First-principles data

DFT (r2SCAN) predicts that K5IO6 (P31m, no. 157) has a magnetization M of 0.00 μB/atom. DFT (r2SCAN) predicts that Zn4RbAs3 (R-3m, no. 166) has a crystal density of 5.26 g/cc, an energy above the lowest-energy combination of other phases of 20 meV per atom and an E_coh per atom of 2.28 eV atom⁻¹. DFT (r2SCAN) predicts that B32 ZnLi has a bulk modulus K of 48 GPa. DFT (r2SCAN) predicts that SnFeCa (P4/nmm, no. 129) has a crystal density of 5.02 g/cc, an energy above the lowest-energy combination of other phases of 202 meV per atom, an E_coh per atom of 3.63 eV atom⁻¹ and an electronic DOS g(EF) of 0.02 per eV per atom. DFT (r2SCAN) predicts that O3-RhNaO2 (R-3m, no. 166) has an average volume per atom of 10.7 Å³/atom. As measured, it has a volume of 10.75 Å³/atom (diffraction). DFT (r2SCAN) predicts that WNb2TiC4 (P3m1, no. 156) has a magnetization M of 0.00 μB/atom. r²SCAN+rVV10 predicts that fcc LaH3 has an average volume per atom of 10.7 Å³/atom. r²SCAN+rVV10 predicts that Cs2HgCdF6 (Fm-3m) has a magnetization M of 0.00 μB/atom. DFT-PBE predicts that CuSeS8 (C2, no. 5) has a calculated band-gap energy of 1.35 eV. PBE0 predicts that Li2MgC2O6 (P-1, no. 2) has an average volume per atom of 9.4 Å³/atom. DFT (r2SCAN) predicts that La3Ba2Sb3As (P6_3/mcm, no. 193) (remark: the magnetic order is undecided) has a magnetization M of 0.08 μB/atom. hybrid DFT (HSE06) gives Ti2Sc2O7 (C2/m, no. 12) an average volume per atom of 13.0 Å³/atom. DFT (r2SCAN) gives Bi2HgPtNa2 (I-42d, no. 122) a ΔEf of -0.31 eV atom⁻¹. hybrid DFT (HSE06) predicts that LuTlS2 (P6_3/mmc, no. 194) has a ΔEf of -1.60 eV atom⁻¹. r²SCAN+rVV10 gives 1T-VSeS (P3m1) a ΔEf of -0.95 eV atom⁻¹. optB86b-vdW predicts that PtCs2Te3 (C2/m, no. 12) has a ΔEf of -0.62 eV atom⁻¹. the Bethe-Salpeter equation (on r²SCAN's bands) gives BeLi2Cl4 (I-42m, no. 121) a Bethe-Salpeter binding energy Eb of the first singlet exciton of 1.222 eV, an energy separation from S1 to the first bright excitonic state of 0.000 meV, a total oscillator strength density of the lowest-lying bright exciton of 6.94 per nm³, an oscillator strength f of the lowest-energy bright exciton, maximized over light polarization of 20.8 per nm³ and an exciton singlet–triplet splitting of 380.0 meV. r²SCAN+rVV10 gives RbCsSe (Pnma, no. 62) a bulk modulus K of 17 GPa. DFT (r2SCAN) predicts that NiFeB2 (Pmmn, no. 59) has a maximum on-site magnetic moment of 1.82 μB, a magnetisation μ0M of 0.67 T, a magnitude of the spin polarisation P at the Fermi energy of 33 % and an energy advantage of parallel spin alignment over the best alternative arrangement of 6 meV per magnetic atom. hybrid DFT (HSE06) gives FeLiF4 (Immm, no. 71) a band gap narrowing due to parallel spin alignment (HSE06) of 0.28 eV and a HSE06 band gap in the ferromagnetic state of 4.33 eV. r²SCAN+U gives Sr2CrWO6 (I4/mmm) a crystal density of 6.92 g/cc. DFT (r2SCAN) predicts that IrUCP (P4/nmm, no. 129) has a maximum on-site magnetic moment of 0.85 μB, a magnetisation μ0M of 0.00 T, a magnitude of the spin polarisation P at the Fermi energy of 0.0 % and an energy advantage of parallel spin alignment over the best alternative arrangement of -6 meV per magnetic atom. DFT-PBE predicts that NpAs (Fm-3m) has a ΔEf of -0.70 eV atom⁻¹. HSEsol predicts that CsNbI4Cl2 (C2/m) has a calculated min. direct gap of 1.63 eV and a crystal density of 4.23 g/cc. DFT (r2SCAN) predicts that NbCaSr2N3 (P2_1/m, no. 11) has a crystal density of 4.32 g/cc, an energy above the lowest-energy combination of other phases of 54 meV per atom and an E_coh per atom of 4.88 eV atom⁻¹. r²SCAN+U predicts that Ac2CoInO6 (C2/m) has an elastic shear modulus of 55 GPa and a modulus of elasticity in tension of 149 GPa. r²SCAN+U predicts that ReNiF6 (Fm-3m, no. 225) has a magnetization M of 0.62 μB/atom. r²SCAN+rVV10 gives UO2Br (Cmcm, no. 63) a bulk modulus K of 51 GPa. a constant relaxation time in r²SCAN with spin-orbit coupling gives Heusler SnTiRu2 (Fm-3m, no. 225) (temperature: 300, doping: 20) a thermopower at 300 K for electron doping of 10²⁰ cm⁻³ within the constant scattering time approximation of -305 μV K⁻¹ and a p-type Seebeck coefficient S (CRTA, p = 10²⁰ cm⁻³, T = 300 K) of 65 μV K⁻¹. DFT (r2SCAN) predicts that Zr3Ni4As4 (I-42m) has an average volume per atom of 17.4 Å³/atom. r²SCAN+U+V (U and V by linear response) gives FeAgCl3 (Cc, no. 9) (element: Fe) a maximum local magnetic moment (r2SCAN+U+V) of 3.63 μB. PBE0 gives AlOCl (Pmmn, no. 59) an electronic band gap at the PBE0 level of 8.01 eV.